Simulation summary

At the PBEsol level, Ni2Ge3O8(110) [C2/m] (4.9 Å thick) shows a magnetization M of 0.31 μB per atom.

At the PBEsol level, BaMgBiH(100) [P4/nmm] (9.4 Å thick) shows an ionization energy of 3.40 eV.

According to M08-SO, a Se_S center in ordered Cs0.5Rb0.5S [Imm2] (with 12.5% selenium) has a theoretical widest gap in the density of states around E_F of 4.022 eV and a theoretical occupied-unoccupied gap of 4.022 eV.

According to HSE06, a Ta_Ge center in Sc5Ge3 [P63/mcm] (on 1 of 12 sublattice sites) has a substitution energy E_sub of 4.30 eV.

According to r2SCAN, TiCo2NiSi2(010) [P21/m] (7.3 Å thick) has a WF of 4.60 eV.

According to r2SCAN, ScHf4N5 [C2/m] has an electronic density of states near the Fermi level (within about 0.4 eV) of 0.257 states/eV per atom.

At the r2SCAN level, MgTaRuIr(110) [F-43m] (11.0 Å thick) shows a WF of 4.47 eV.

At the r2SCAN level, a neutral V_Ti center (next to 8 Rh and 6 Ti) in Ti3MnRh4 [P4/mmm] (32-site supercell) (remark: not the ground state) shows an electronic density of states near the Fermi level (within about 0.4 eV) of 0.571 states/eV per atom, a spin polarisation of the electronic states near the Fermi level of -5.72 %, a cell spin magnetic moment of 18.03 Bohr magnetons and a largest local spin magnetic moment μ_spin of 3.990 Bohr magnetons.

At the HSE06 level, a neutral Co_La center in LaRh2CoB [P4/mmm] (supercell size: 30 atoms, reference: pure elements) (remark: doubtful: it includes the strain energy of another functional's geometry) shows an energy of formation of 1.73 eV.

At the r2SCAN level, YbCd2(10-10) [P63/mmc] (10.2 Å thick) shows a WF of 3.30 eV.

According to HSE06, a neutral Mg vacancy in Ca2Mg3Zn [P63/mmc] (36-atom cell, from the pure elements) (remark: doubtful: it includes the strain energy of another functional's geometry) has an energy of formation of 0.99 eV.

According to PBEsol, UV2O6(11-20) [P-31m] (4.9 Å thick) has a largest local spin magnetic moment μ_spin of 0.389 Bohr magnetons.

According to r2SCAN, the (10-10) surface of TiCu2Al [P63/mmc] (10.6 Å film) has an avg. NN distance r_NN of 2.456 Å, a distance between the top and bottom atomic planes of the slab of 9.193 Å and a shortest interatomic distance d_min of 2.361 Å.

In experiments on undoped CuInSSe (alloy, I-42d), the band gap is 1.2 eV. At the HSE06 level, a Pb_Cu center in CuInSSe [I212121] (on 1 of 8 sublattice sites) shows a theoretical widest gap in the density of states around E_F of 0.877 eV and a theoretical occupied-unoccupied gap of 0.000 eV.

According to PBEsol, Fe5NiAl6(010) [Cmmm] (6.0 Å thick) has an electronic density of states near the Fermi level (within about 0.2 eV) of 1.106 states/eV per atom, a spin polarisation of the electronic states near the Fermi level of -54.75 % and a largest local spin magnetic moment μ_spin of 1.829 Bohr magnetons.

According to HSE06, ordered CaMg0.5Hg1.5O3 [C2/m] has a bulk elastic modulus of 80 GPa.

At the HSE06 level, CsBC4N4 [C2/c] shows a cell parameter a of 7.458 Å and a unit-cell parameter c of 15.72 Å.

According to HSE06, LaScO2Se [Cmcm] has a theoretical band gap of 3.12 eV.

Measurements on InSe (layered, R3m) find an electron affinity of 4.45 eV (few layers). According to PBEsol+D3(BJ), a 2D sheet of ε-indium(II) selenide (3 layers thick) has an electron affinity χ of 4.74 eV.

According to r2SCAN, a neutral V_Te center (site 3 of 4) in ordered ZnSe0.5Te0.5 [P3m1] (48-site supercell) has an average outward movement of the atoms coordinating the defect site of -0.548 Å and a maximum change in position of a host atom of 0.727 Å.

At the PBEsol level, ordered Mg0.5Cd0.5Se0.5Te0.5 [Cc] shows a lowest optical phonon frequency at Γ (imaginary shown as negative) of 43.85 cm⁻¹.

At the PBEsol level, rubidium indium selenide (RbInSe2) [C2/m] (remark: doubtful) shows a harmonic average of the effective mass of holes over crystal directions of 0.526 m_e.

At the HSE06 level, a neutral Sr-on-Ba antisite in Ba4SrSn3O12 [Im-3m] (40-atom cell) shows an electronic density of states near the Fermi level (within about 0.4 eV) of 0.639 states/eV per atom.

At the HSE06 level, Ag substituting for Hf (13-fold site) in Hf5Te4 [I4/m] (1 in 15) shows a substitution energy E_sub of 1.60 eV.